We ran PBEsol on KPbIClBr in #47 and found that its ρ_calc is 3.938 g/cm³, its average distance from each atom to its closest neighbor is 3.140 angstrom, its a-axis length is 5.567 angstrom, its unit cell dimension b is 5.868 angstrom, its lattice constant c is 6.306 angstrom and its ⟨d⟩ from the K site to its 12 NNs is 4.186 angstrom.

We ran PBEsol on L10 NiAu (FM) (remark: doubtful) and found that its N(E) within ~0.4 eV of EF is 1.157 states/eV per atom and its near-EF spin polarization is -37.88 %.

We ran HSE06@PBE on gamma-Ge3N4 in #227 and found that its calculated band gap is 3.35 eV.

We ran GFN1-xTB (tight binding) on PbRu3O8 in C2/m (-3% uniaxial strain along [001], other dimensions held) and found that its strain energy is 6.631 meV atom⁻¹ and its axial stress under uniaxial loading (tensile positive) is -5.534 GPa.

When KNaF2 in R-3m is calculated with r²SCAN+D3(BJ), the calculated band gap is 7.11 eV.

When AlTaO4 in #36 (-1.5% (001) biaxial strain) is calculated with PBEsol (remark: doubtful), the directionally averaged hole effective mass (harmonic mean) is 1.336 m₀.

When Ti2CS in P63/mmc is calculated with optB88-vdW, the N(E) within ~0.2 eV of EF is 0.277 states/eV per atom.

When T1-phase NaNbO3 is calculated with PBEsol, the distance from sodium to the furthest atom in its first coordination sphere is 2.918 angstrom.

When Ta2VCN2 in #6 is calculated with MACE-MPA-0 (machine-learned potential) (remark: without LO-TO splitting), the maximum zone-center phonon frequency (no LO-TO splitting) is 572 cm^-1.

We ran PBEsol on a sheet of Mo4S3O5 (remark: doubtful) and found that its ionization energy is 5.47 eV.

Measurements on NaBr (Fm-3m) find a band gap of 7.1 eV. We ran HSE03 on NaCl-type NaBr and found that its calculated band gap is 5.18 eV.

When ordered Sn0.5Si0.5HfO4 in #59 is calculated with SevenNet-l3i5 (machine-learned potential), the average volume per atom is 11.4 Å³/atom.

When FeNi (P4/mmm) is measured, the volume is 11.49 Å³/atom (diffraction). We ran PBE on FeNi in #221 and found that its average volume per atom is 11.6 Å³/atom.

We ran LDA on Ga2O2Se in #139 and found that its ΔHf is -1.11 eV/atom.

When Fe5Co4Pt2Ni3 in P4mm (+1.5% uniaxial strain along [001]) is calculated with PBE, the average lateral strain is -0.625 %.

We ran PBE on HAuO2 in #31 (external pressure of 10 GPa) and found that its N(E) within ~0.2 eV of EF is 0.393 states/eV per atom.

Measurements on unstrained Mg2SiO4 (spinel, Fd-3m) find a highest zone-centre phonon of 837 cm⁻¹ (powder, micro-Raman). We ran MACE-MPA-0 (machine-learned potential) on Mg2SiO4 in #227 (under +5.4% shear between [001] and [110]) (remark: without LO-TO splitting) and found that its maximum zone-center phonon frequency (no LO-TO splitting) is 783 cm^-1.

We ran GW (G0W0@PBEsol) on Al2PAs in R3m and found that its calculated band gap is 2.00 eV.

We ran PET-OMat-S (machine-learned potential) on TiNbCo4 in #51 (+2.4% (010) biaxial strain) and found that its strain energy is 15.07 meV atom⁻¹ and its mean in-plane stress σ∥ (positive = tensile) is 7.442 GPa.

We ran PBE on YLuO3 in P3m1 (on the lattice of LaLuO3) and found that its calculated smallest direct gap is 3.502 eV.

When ordered W0.5Mo0.5GeSi in #38 (+1% (001) biaxial strain) is calculated with PBE, the distance from molybdenum to the furthest atom in its first coordination sphere is 2.735 angstrom and the out-of-plane strain ε⊥ for the (001) orientation is -0.401 %.

We ran PBE on TaWC2 in #166 (+3.6% uniaxial deformation along [0001]) and found that its average volume per atom is 11.0 Å³/atom.

When Al4P2AsSb in Pmm2 (-3% biaxial strain in the (010) plane) is calculated with HSE06, the calculated smallest direct gap is 0.745 eV.

We ran PBE+D3(BJ) on In2GaSb2As in #44 (remark: doubtful) and found that its Debye temperature from elastic constants is 221.9 K.

We ran MS2 on WGe2 in #139 and found that its ΔHf is -0.04 eV/atom.

We ran PBE on WPBi in Pmn21 and found that its ΔHf is 0.28 eV/atom.

When AlB2-type ScB2 (-0.5% uniaxial deformation along [1-100]) is calculated with MACE-MPA-0 (machine-learned potential) (remark: without LO-TO splitting), the maximum zone-center phonon frequency (no LO-TO splitting) is 742 cm^-1.

In the lab, unstrained ZnS (2H, P63mc) shows a band gap of 3.91 eV (2 K, gap at Gamma). When 2H-ZnS ((0001) biaxial strain, ε∥ = -2.4%, ε⊥ = 0) is calculated with revPBE, the calculated band gap is 2.54 eV.

We ran LDA on ordered W0.5Mo0.5S2 in #187 and found that its CBM effective mass is 0.51 m₀.

When VMoH in #8 is calculated with PBE, the calculated band gap is 0.00 eV.

When ordered Ge0.125Si0.875 in #38 (-0.5% uniaxial deformation along [001]) is calculated with PBEsol, the strain energy is 0.188 meV atom⁻¹ and the axial stress under uniaxial loading (tensile positive) is -0.580 GPa.

As measured, BaTiO3 (Pm-3m) has a volume of 12.86 Å³/atom (diffraction). When cubic BaTiO3 is calculated with PET-OMat-S (machine-learned potential), the average volume per atom is 13.1 Å³/atom.